Simulation summary

compound & space group & case & theory & remark & mean atomic volume [Å^3/atom] & measured \\
\hline
YLiO2 & P63/mmc & - & DFT (r2SCAN) & - & 15 & YLiO2 (P21/c): volume 12.87 Å³/atom (diffraction) \\
ordered MoGe$_{0.25}$Sn$_{0.75}$ & P$\bar{4}$3m, cubic & - & hybrid DFT (HSE06) & - & 29 & - \\
HfFeNiSi$_{2}$ & I$\bar{4}$m2, tetragonal & -1.6% uniaxial strain along [001] & DFT (r2SCAN) & - & 13 & - \\
BaCaGe2O6 & Fm-3m & - & hybrid DFT (HSE06) & - & 11 & - \\
As$_{4}$TeSe$_{3}$Cl$_{4}$ & P1, triclinic & - & rVV10 & - & 26 & - \\
InAl3P3Bi & P3m1 & at 4.5 GPa & HSEsol & - & 23 & - \\
Ba3W2N6 & I4/mmm & - & SevenNet-l3i5 (machine-learned potential) & - & 17 & - \\
ZrCo$_{4}$Cu & F$\bar{4}$3m, cubic & - & hybrid DFT (HSE06) & doubtful & 14 & - \\